## rhombohedral Ni₂RhBa₂ (R3̄m, No. 166)
SevenNet-0 (machine-learned potential) results
V/N: 32.1 Å³ per atom

## orthorhombic Pd₃LaGe (Imma, No. 74)
r²SCAN results
V/N: 20.1 Å³ per atom

## orthorhombic Sr₃SiO (Pnma, No. 62)
HSE06 results
V/N: 25.6 Å³ per atom
experiment: volume 25.54 Å³/atom (diffraction)

## Sc6Ru4CuAu (I4/mmm)
SevenNet-0 (machine-learned potential) results
V/N: 17.4 Å³ per atom